[PBE] diamond (carbon): VRH shear modulus G = 523.0 GPa, E_VRH = 1118 GPa, single-crystal elastic constant C11 = 1055 GPa, single-crystal elastic constant C12 = 120.8 GPa, single-crystal elastic constant C44 = 564.1 GPa, ν_VRH = 0.069 [observed: shear modulus = 511.1 GPa (diamond, single crystal, unrelaxed, resolved on {111}<110> slip system, from measured elastic constants), Young's modulus = 1140 GPa (diamond, approximate), C11 = 1040 GPa (diamond), C12 = 125 GPa (cubic, single crystal), C44 = 576 GPa (diamond, single crystal, 298 K, adiabatic), Poisson's ratio = 0.07 (diamond, 298 K)]
[PBEsol] aluminum antimonide (AlSb) (space group F-43m), neutral O interstitial (O(i)), 54-atom cell, Sb-rich: defect formation enthalpy ΔHf = -2.05 eV
[rev-vdW-DF2] SiGe3 (space group P3m1): formation energy = 0.05 eV per atom
[LDA] silver subfluoride (Ag2F) (space group P-3m1), (11-20) surface, 4.4 Å film (remark: doubtful: it includes the strain energy of another functional's geometry): specific surface energy = 1.05 J m-2
[PBE] NaBaSrO6Cl (space group F-43m): electron effective mass m* = 0.52 mₑ
[r2SCAN] GeSiO4 (space group P2/c), (001) surface, 9.3 Å film: IP = 7.88 eV
[r2SCAN] GaAl5As6 (space group C2/m), neutral Ga-on-Al antisite defect (Ga(Al)) (site 3 of 3), 36-atom cell: density of states N(E) averaged over approximately EF ± 0.4 eV = 0.239 states/eV per atom
[PBEsol] In2SbAs (space group I-42d): volume per atom = 24.4 Å³ per atom
[vdW-DF-C09] AgAl3 (space group R-3m), (010) surface, 4.3 Å film (remark: doubtful: it includes the strain energy of another functional's geometry): specific surface energy = 1.32 J m-2
[PBEsol] Cs2SiF6 (space group Fm-3m): volume per atom = 19.3 Å³ per atom [observed: volume = 19.52 Å³/atom (diffraction)]
[PBEsol] In2GaSbAs2 (11-20) surface (space group P3m1), 8.6 Å film: specific surface energy = 0.42 J m-2
[PET-OMat-S (machine-learned potential)] CdZnSeTe (space group Cm), neutral Zn-on-Cd antisite, under +2.25% of biaxial strain in the (11-20) plane (on the ordered crystal's own axes), 32-atom cell, from the pure elements: defect formation enthalpy ΔHf = 0.06 eV